Calculations on orthorhombic germanium difluoride (GeF₂) [Pnma] with mBJ yield a computed bandgap energy of 5.2 eV.
Calculations on rhombohedral BiSbSe₂Te [R3m] with GW (G₀W₀@PBE) yield a computed bandgap energy of 0.6 eV. In the lab, BiSbSe2Te (tetradymite solid solution, R-3m) shows a band gap of 0.3 eV (77 K, scanning tunneling spectroscopy).
With WC, we obtain for trigonal W₂MoO₉ [P3̄m1] a computed bandgap energy of 0.3 eV.
With HSEsol, we obtain for Sr2TiSnO6 [Amm2] a computed bandgap energy of 3.9 eV.
Calculations on tetragonal RuCo₂NiSi₈ [P4/mmm] with LDA yield a computed bandgap energy of 0.0 eV.
With HSE06+D3(BJ), we obtain for tetragonal NaInTe₂ [I4/mcm] a computed bandgap energy of 1.4 eV.
Calculations on Cd2MgS3 [P3m1] with LDA (VWN) yield a computed bandgap energy of 1.4 eV.
Calculations on a sheet of YSbS₃ with PBE yield a computed bandgap energy of 1.9 eV.
With HSE06@PBE, we obtain for monoclinic rubidium tantalate (uniaxial strain ε = +1.2% along [010]) a computed bandgap energy of 5.4 eV.
With PBEsol, we obtain for trigonal Mo₃IrCuAl₃ [P3m1] ((0001)-plane biaxial strain: -1%) a computed bandgap energy of 0.0 eV.
With PBE, we obtain for tetragonal titanium dioxide (TiO₂) [P4₂/nmc] a computed bandgap energy of 2.5 eV. Experiment gives TiO2 (anatase, I41/amd) a band gap of 3.2 eV (bulk value).
With PBEsol, we obtain for cubic K₃ScI₆ [Fm3̄m] a computed bandgap energy of 2.3 eV.
Calculations on Ruddlesden-Popper Ba₂RuO₄ (uniaxial strain ε = +1% along [100]) with PBEsol yield a computed bandgap energy of 0.0 eV.
Calculations on hexagonal ordered W₀.₅Mo₀.₅N [P6̄m2] ([112̄0], [0001] shear strain component = +5.4%) with PBE yield a computed bandgap energy of 0.0 eV.
Calculations on trigonal Mg₂ZnO₃ [P3̄m1] with HSE06@PBE yield a computed bandgap energy of 5.3 eV.
With PBE, we obtain for hexagonal SnCdTe₂ [P6̄m2] a computed bandgap energy of 0.0 eV.
With RPBE+D3, we obtain for monoclinic Cu₄BiAs₃S₄ [Pm] ((001)-plane biaxial strain: +0.8%) a computed bandgap energy of 0.0 eV.
Calculations on tetragonal Sr₂TiCrO₆ [P4/mmm] with HSE06 yield a computed bandgap energy of 0.0 eV.
With GW (G₀W₀@PBE), we obtain for monoclinic nickel diarsenide (NiAs₂) [C2/c] (remark: doubtful: the k-points may have missed a band edge, or a crossing of bands) a computed bandgap energy of 0.4 eV. In the lab, NiAs2 (β, rammelsbergite, marcasite type, Pnnm) shows a band gap of 0.05 eV (ceramic, thermal gap, approximate, from data at 400-500 K, resistivity vs temperature).
With HSE03, we obtain for trigonal ordered Sn₀.₅Ge₀.₅ [P3m1] (ε_biax = +2% in the (0001) plane, all other strains zero) a computed bandgap energy of 0.0 eV.
With PBE, we obtain for C [P43212] a computed bandgap energy of 5.0 eV. In experiments on C (diamond, Fd-3m), the band gap is 5.47 eV (undoped).
With PBE0@PBE, we obtain for orthorhombic tin(II) bromide (SnBr₂) [Pnma] (lattice fixed to that of SnCl₂) a computed bandgap energy of 3.9 eV.
With GW (G₀W₀@PBE), we obtain for CdZn3Se2Te2 [Pm] a computed bandgap energy of 1.3 eV.
Calculations on trigonal In₅AlN₆ [P31m] with HSE06@PBE yield a computed bandgap energy of 1.2 eV.
Calculations on monoclinic PbSi₂N₄ [Cc] (lattice fixed to that of GeSi₂N₄) with HSE06@PBE yield a computed bandgap energy of 3.0 eV.
With PBE+D4, we obtain for InGa4Al3Sb8 [R3m] (at 2 GPa) (remark: doubtful: the cell may not be fully relaxed) a computed bandgap energy of 0.2 eV.
With HSE06, we obtain for a sheet of ordered W₀.₅Mo₀.₅Te₂ a computed bandgap energy of 1.5 eV.
Calculations on Ba2ScNbO6 [P4/mmm] with r2SCAN+rVV10 yield a computed bandgap energy of 0.9 eV.
Calculations on 8H-silicon carbide with PBE yield a computed bandgap energy of 1.8 eV. In experiments on it, the band gap is 2.86 eV (8H, indirect, exciton gap).
Calculations on rhombohedral InGaAl₂O₆ [R3] with WC yield a computed bandgap energy of 2.9 eV.
Calculations on trigonal LaScAl₂O₆ [P3̄m1] with PBE0 yield a computed bandgap energy of 5.8 eV.
Calculations on wurtzite aluminum arsenide with r2SCAN yield a computed bandgap energy of 2.1 eV. When AlAs (F-43m) is measured, the band gap is 2.2 eV (298 K).